Within GFN1-xTB (tight binding), WMoS2Se2 (space group P-6m2) (remark: doubtful: it relaxed to a cell whose proportions differ from the given one's by over 8%; without LO-TO splitting) is found to have a highest zone-center phonon frequency of 436 cm-1.
Within PET-OMat-S (machine-learned potential), Cd1 Cu2 S2 Sn1 Te2 (space group Fmm2) (remark: without LO-TO splitting) is found to have a highest zone-center phonon frequency of 272 cm-1.
Within r²SCAN, ordered K3AgI0.5Br1.5 (space group C2) (remark: without LO-TO splitting) is found to have a highest zone-center phonon frequency of 133 cm-1.
Within PET-OMat-S (machine-learned potential), titanium tantalum cobalt silicide (TiTaCo2Si2) (space group Amm2) ((010) in-plane biaxial strain of -2.4%) (remark: without LO-TO splitting) is found to have a highest zone-center phonon frequency of 415 cm-1.
Within PET-OMat-S (machine-learned potential), yttrium hafnium platinum germanide (YHfPt4Ge2) (space group P-6m2) (remark: without LO-TO splitting) is found to have a highest zone-center phonon frequency of 191 cm-1.
Pt1 S1 Te3 Ti1 (space group Pm) was studied in r2SCAN+D3(BJ) (remark: without LO-TO splitting), where its highest zone-center phonon frequency equals 342 cm-1.
Within r2SCAN+D3(BJ), tin zinc oxide (Sn3ZnO4) (space group Amm2) (ε_biax = -3% in the (001) plane, all other strains zero) (remark: without LO-TO splitting) is found to have a highest zone-center phonon frequency of 583 cm-1.
Within GGA-PBEsol, ordered In0.25Al0.75Sb (space group P3m1) ((11-20) in-plane biaxial strain of +1%) (remark: without LO-TO splitting) is found to have a highest zone-center phonon frequency of 314 cm-1.
Within GGA-PBEsol, the Au-Al compound Au2Al (space group C2/m) (remark: without LO-TO splitting) is found to have a highest zone-center phonon frequency of 295 cm-1.
Al3PAs2 (space group I-4m2) was studied in r²SCAN (remark: without LO-TO splitting), where its highest zone-center phonon frequency equals 435 cm-1.
Within optB88-vdW, AlPSiS (space group P3m1) (remark: without LO-TO splitting) is found to have a highest zone-center phonon frequency of 516 cm-1.
Within GGA-PBEsol, Hg3 S1 Se2 (space group Cmc21) (remark: without LO-TO splitting) is found to have a highest zone-center phonon frequency of 260 cm-1.
27R-carborundum (uniaxially strained by +1.5% along [1-100]) was studied in MACE-MPA-0 (machine-learned potential) (remark: without LO-TO splitting), where its highest zone-center phonon frequency equals 868 cm-1. As measured, unstrained SiC (3-layer polytype, F-43m) has a highest zone-centre phonon of 795 cm⁻¹ (Raman).
ordered Mg0.75Hg0.25O (space group Pmmm) was studied in LDA (remark: without LO-TO splitting), where its highest zone-center phonon frequency equals 589 cm-1.
Within r²SCAN, the Rb-K-Au-Bi compound RbKAuBi (space group P21/m) (remark: without LO-TO splitting) is found to have a highest zone-center phonon frequency of 150 cm-1.
Gd3RbNa2S6 (space group C2/m) was studied in HSE06 (remark: without LO-TO splitting), where its highest zone-center phonon frequency equals 276 cm-1.
CuAuCdGeS3Te (space group P1) (at 4 GPa) was studied in HSE06 (remark: without LO-TO splitting), where its highest zone-center phonon frequency equals 400 cm-1.
Within MACE-MPA-0 (machine-learned potential), CuAl2-type In2Cu (under +3% shear between [001] and [100]) (remark: without LO-TO splitting) is found to have a highest zone-center phonon frequency of 153 cm-1.
S (space group C2/m) was studied in PET-MAD-S 1.6+D3(BJ) (machine-learned potential) (remark: without LO-TO splitting), where its highest zone-center phonon frequency equals 728 cm-1. Measurements on S (Fddd) find a highest zone-centre phonon of 477 cm⁻¹ (the highest of the modes with A_g symmetry, below 20 K, by vibrational spectroscopy).
Within SevenNet-0 (machine-learned potential), Ba1 Ge1 N2 (space group P4/nmm) (remark: without LO-TO splitting) is found to have a highest zone-center phonon frequency of 605 cm-1.
yttrium lutetium vanadium selenide (YLuV2Se8) (space group I-4) (ε_biax = +1.5% in the (001) plane, all other strains zero) was studied in GGA-PBEsol (remark: without LO-TO splitting), where its highest zone-center phonon frequency equals 331 cm-1.
S3 Se2 Te1 Ti3 (space group R3) was studied in rVV10 (remark: without LO-TO splitting), where its highest zone-center phonon frequency equals 339 cm-1.
Within PET-MAD-S 1.6 (machine-learned potential), Al1 As1 Bi1 P1 (space group P-4m2) (remark: without LO-TO splitting) is found to have a highest zone-center phonon frequency of 370 cm-1.
C2 Hg1 N2 (space group I-42d) (under an applied pressure of 1.5 GPa) was studied in PET-OMAD-S+D3(BJ) (machine-learned potential) (remark: without LO-TO splitting), where its highest zone-center phonon frequency equals 2238 cm-1. When C2 Hg1 N2 (I-42d) at ambient pressure is measured, the highest zone-centre phonon is 2194 cm⁻¹ (infrared spectroscopy).
the Zr-Ag-Au compound ZrAg2Au (space group I4/mmm) was studied in HSE06 (remark: without LO-TO splitting), where its highest zone-center phonon frequency equals 190 cm-1.
Nb1 O7 Sc2 Si1 (space group Cm) (in the Sc2NbVO7 lattice) was studied in r²SCAN (remark: without LO-TO splitting), where its highest zone-center phonon frequency equals 989 cm-1.
As1 Ca1 P3 Pd2 (space group Imm2) (ε_biax = +2.4% in the (001) plane, all other strains zero) was studied in BEEF-vdW (remark: without LO-TO splitting), where its highest zone-center phonon frequency equals 442 cm-1.
B2 CoGa (space group Pm-3m) (+3% biaxial strain in the (111) plane) was studied in MACE-MPA-0 (machine-learned potential) (remark: without LO-TO splitting), where its highest zone-center phonon frequency equals 223 cm-1.
potassium strontium cadmium sulfide (K2SrCd2S4) (space group C2/m) was studied in MACE-MPA-0 (machine-learned potential) (remark: without LO-TO splitting), where its highest zone-center phonon frequency equals 273 cm-1.
the Mo-W-Ru-Ni compound Mo2WRu3Ni6 (space group C2/m) (ε_biax = -3.6% in the (001) plane, all other strains zero) was studied in r²SCAN (remark: without LO-TO splitting), where its highest zone-center phonon frequency equals 312 cm-1.
the Ti-Nb compound TiNb3 (space group P4/nmm) was studied in PET-MAD-S 1.6 (machine-learned potential) (remark: without LO-TO splitting), where its highest zone-center phonon frequency equals 229 cm-1.
the Pt-Rh compound Pt3Rh (space group Pm-3m) was studied in PET-OMAD-S (machine-learned potential) (remark: without LO-TO splitting), where its highest zone-center phonon frequency equals 213 cm-1.